DFT results

Task: estimate the PBE+D3(BJ) result for GaAl6P7 [R3m].
Answer: calculated minimum direct band gap 2.199 eV

Task: estimate the PBE result for Li2CuI3 [P-3m1].
Answer: calculated minimum direct band gap 1.864 eV

Task: estimate the HSE06@PBE result for ordered Ga$_{0.5}$Al$_{0.5}$Sb [No. 8] (ε_[100] = +2.4%, uniaxial).
Answer: calculated minimum direct band gap 1.153 eV

Task: estimate the HSE06 result for Ba2TiPbO6 [Amm2].
Answer: calculated minimum direct band gap 2.275 eV

Q: What does PBEsol give for BInN$_{6}$Sc$_{4}$ [No. 8]?
A: The calculated minimum direct band gap is 1.525 eV.

Task: estimate the PBE0 result for ordered Ge$_{0.75}$Sn$_{0.25}$ [No. 164] (+1.6% equibiaxial strain in (0001), other strain components zero) (remark: doubtful: the step to a band edge, which was taken from another method's bands, may not hold here).
Answer: calculated minimum direct band gap 0.625 eV

Q: What does HSE06@PBE give for a 2D slab of ordered SnS$_{0.5}$Se$_{0.5}$ (in the unit cell of Ge$_{2}$SSe)?
A: The calculated minimum direct band gap is 1.777 eV.

In the lab, BiS2Tl (R-3m) at ambient pressure shows a band gap of 0.4 eV.
Task: estimate the PBE result for BiS$_{2}$Tl [No. 166] (P = 1 GPa).
Answer: calculated minimum direct band gap 0.407 eV

Task: estimate the PBE result for GeN$_{4}$Si$_{2}$ [No. 11].
Answer: calculated minimum direct band gap 3.882 eV

Task: estimate the HSE06 result for Pb2ZrTiO6 [Pmm2] (+4.5% biaxial strain in the (001) plane) (remark: doubtful: the cells may differ in a second way, such as a distortion that only some of them made, so their differences needn't come from the stated change).
Answer: calculated minimum direct band gap 3.683 eV

Q: What does HSE06@PBE give for Na$_{2}$O$_{4}$SiZn [No. 7] (+1.2% (001) biaxial strain)?
A: The calculated minimum direct band gap is 5.242 eV.

When O2Ti (anatase, I41/amd) is measured, the smallest direct gap is 3.98 eV (experiment quoted from earlier work).
Task: estimate the rSCAN result for O$_{2}$Ti [No. 152].
Answer: calculated minimum direct band gap 3.931 eV

In the lab, Al0.5Ga1.5O3 (alloy, monoclinic beta, C2/m) shows a band gap of 5.15 eV (film, XPS energy loss onset).
Q: What does HSE06@PBE give for ordered Al$_{0.5}$Ga$_{1.5}$O$_{3}$ [No. 8]?
A: The calculated minimum direct band gap is 4.648 eV.

Task: estimate the HSE06 result for P$_{4}$Zn [No. 14] (in the unit cell of CdP$_{4}$).
Answer: calculated minimum direct band gap 1.502 eV

In experiments on ClNa (Fm-3m), the band gap is 8.8 eV (cubic).
Task: estimate the PBE0@PBE result for rocksalt ClNa [No. 225].
Answer: calculated minimum direct band gap 7.282 eV

Task: estimate the PBE+D3(BJ) result for Mo2S3Se [Pmm2] (+3.6% biaxial strain in the (010) plane).
Answer: calculated minimum direct band gap 0.856 eV